Benchmark for Ba2Co(OH)6 (P21/c)

Volume: calculated: r²SCAN+U 10.65 Å³/atom; PBE 11.03 Å³/atom; SevenNet-l3i5 (machine-learned potential) 11.1 Å³/atom | lab: 10.73 Å³/atom (298 K, diffraction)